Simulation summary

1. gadolinium titanate (Gd2Ti2O7) (space group Fd-3m, cubic): DFT-r2SCAN bulk modulus K 202 GPa; vs measured: bulk modulus 176 GPa (high-pressure X-ray diffraction)
2. NiCu12Ga3 (space group P63/mmc, hexagonal), (0001)-oriented surface, slab: large: RPBE RPBE ΔE_ads(*H) -0.28 eV, energy of adsorption of CH3 (GGA-RPBE) 1.01 eV, H adsorption energy minus CH3 adsorption energy (RPBE) -1.29 eV
3. LiCuAl2S4 (space group Pc, monoclinic), nickel at the copper position: r2SCAN, against HSE06's band edges donor ionization energy 2.72 eV, acceptor level position above E_v 2.95 eV, trap depth of the deepest defect level, relative to the nearest band edge 1.25 eV, acceptor-related emission peak energy 2.40 eV, classical capture barrier 4.55 eV
4. Zn15Ti16GeO48 (space group R3, rhombohedral): DFT-r2SCAN volume 10 A^3/atom
5. RbAg(OH)4 (space group C2/m, monoclinic): DFT-HSE06 theoretical E_g^dir 3.24 eV
6. Er3Rh2Ge2Si (space group Cmcm, orthorhombic): DFT-r2SCAN volume 19 A^3/atom
7. WN2 (space group P-6m2), (0001) surface: DFT-r2SCAN surface energy 1.6 J m⁻²
8. KMo2O5 (space group Pnma, orthorhombic), (001)-oriented surface: DFT-r2SCAN VBM depth below vacuum 3.2 eV
9. Li2NiTeO6 (space group P-31c, trigonal): r2SCAN+rVV10 net magnetization 0.0 μ_B/atom
10. nickel(II) tungstate (NiWO4) (space group P2/c, monoclinic): r2SCAN+U+rVV10 theoretical density 7.99 g/cm3, energy relative to competing phases -73 meV atom⁻¹
11. AgTi8P4S8 (space group R-3m): DFT-r2SCAN E_f -1.3 eV/atom
12. KAg23Ni7AuF48 (space group P-1, triclinic): r2SCAN+U (remark: the magnetic order is undecided) net magnetization 0.1 μ_B/atom
13. Al3VO6 (space group C2, monoclinic): r2SCAN+U theoretical density 3.84 g/cm3, energy relative to competing phases 29 meV atom⁻¹
14. BiTe2 (space group P-3m1, trigonal), (11-20)-oriented surface: r2SCAN+rVV10 workfunction 4.6 eV
15. α-zinc diphosphide: DFT-HSE06 theoretical electronic band gap 2.1 eV; vs measured: band gap 2.22 eV (roughly, an indirect gap, at 4.2 K, by optical absorption, on a single crystal)
16. Li3Y4AgSe2S6 (space group R-3m, rhombohedral): DFT-r2SCAN modulus of elasticity in shear 27 GPa, modulus of elasticity 69 GPa
17. Co2Ni7 (space group P-31m, trigonal): DFT-r2SCAN degree of elongation of the equilibrium particle shape 1, flatness of the crystal's equilibrium form 1.07, mean specific surface energy of the Wulff polyhedron 2.27 J m⁻², ΔE_f (5 nm particle) 0.195 eV/atom, degree of sphericity of the equilibrium crystal habit 0.93
18. Hf3NiPdPtAlSnSb (space group Cm): DFT-HSE06 theoretical electronic band gap 0.8 eV
19. Co2Sn5 (space group C2/c): DFT-r2SCAN net magnetization 0.0 μ_B/atom
20. Rb3ThSbO6 (space group R-3c, rhombohedral): DFT-r2SCAN E_f -2.2 eV/atom
21. orthorhombic MgSiN2 (space group Pna21), (100) surface: DFT-r2SCAN surface energy 2.1 J m⁻²
22. La3WO7 (space group P21/m, monoclinic), neutral oxygen monovacancy: r2SCAN+U total magnetic moment change ΔM upon vacancy formation 2 μ_B
23. anti-K2NiF4-type Ca4Bi2O: the study of doping limits (r2SCAN+rVV10, against HSE06's band edges) E_C − E_F at the n-type doping limit -0.44 eV, p-type pinning energy relative to the VBM -0.76 eV
24. Ag2CuPO4 (space group P1, triclinic): DFT-r2SCAN theoretical density 6.10 g/cm3, energy relative to competing phases 67 meV atom⁻¹, cohesion energy 4.30 eV/atom